Computed values

When L12 TiNi3 in Pm-3m is calculated with EAM (force field), the volume is 12.2 Å3/atom. When TiNi3 (P63/mmc) is measured, the volume is 11.67 Å³/atom (diffraction).
We ran MACE-MPA-0 (machine-learned potential) on BaMgAu2Zn2 in C2/m and found that its volume is 23.1 Å3/atom.
When niobium arsenide in I4_1md is calculated with LDA, the volume is 16.9 Å3/atom. In experiments on it, the volume is 17.39 Å³/atom (diffraction).
When CaY2InN in P4/mmm is calculated with SevenNet-0 (machine-learned potential), the volume is 23.0 Å3/atom.
We ran r2SCAN on Sc2TiPt3 in Immm and found that its volume is 17.6 Å3/atom.
When rutile ruthenium dioxide (-1.5% biaxial strain in the (001) plane) is calculated with HSE06, the volume is 10.0 Å3/atom. In experiments on unstrained RuO2 (P42/mnm), the volume is 10.46 Å³/atom (diffraction).
When Zn4GaSi in Pmmm is calculated with r2SCAN, the volume is 15.0 Å3/atom.
When Na2Pb2S3 in C2/m (+1.5% uniaxial strain along [001]) is calculated with PBEsol, the volume is 28.5 Å3/atom.
We ran GAM on Ti3NbPdPt in I4/mmm and found that its volume is 16.5 Å3/atom.
We ran PET-OMat-S (machine-learned potential) on Ca2LaN2 in C2/m and found that its volume is 22.5 Å3/atom.
We ran AM05 on Al3NPAs in P3m1 and found that its volume is 17.6 Å3/atom.
We ran LDA on HgSnSe in Cmme and found that its volume is 24.8 Å3/atom.
When Sc2S in P4/nmm (+0.75% biaxial strain in the (100) plane) is calculated with r2SCAN+D3(BJ), the volume is 20.3 Å3/atom.
We ran r2SCAN on strontium orthogermanate in Fddd and found that its volume is 16.0 Å3/atom.
When SrClI in P4/nmm is calculated with AM05, the volume is 31.7 Å3/atom.
When Au2SbAsS4 in P1 is calculated with r2SCAN, the volume is 26.4 Å3/atom.
When HfSn2Se6 in P-3m1 is calculated with rVV10, the volume is 26.7 Å3/atom.
We ran SevenNet-l3i5 (machine-learned potential) on NiMoP2 in P6_3/mmc and found that its volume is 13.6 Å3/atom.
We ran PET-OMat-S (machine-learned potential) on La2HfN in Immm and found that its volume is 25.8 Å3/atom.
We ran vdW-DF on Ta2Se in P4/nmm and found that its volume is 20.8 Å3/atom. When it is measured, the volume is 18.67 Å³/atom (diffraction).
We ran r2SCAN on chalcopyrite BeSiAs2 in I-42d and found that its volume is 19.0 Å3/atom.
We ran r2SCAN+SOC on Lu2AsTe in R-3m and found that its volume is 25.0 Å3/atom.
When SrAg2Se2 in P-3m1 is calculated with SCAN, the volume is 24.7 Å3/atom.
When Cd5Al3 in P4/mmm is calculated with MS-B86bl, the volume is 20.0 Å3/atom.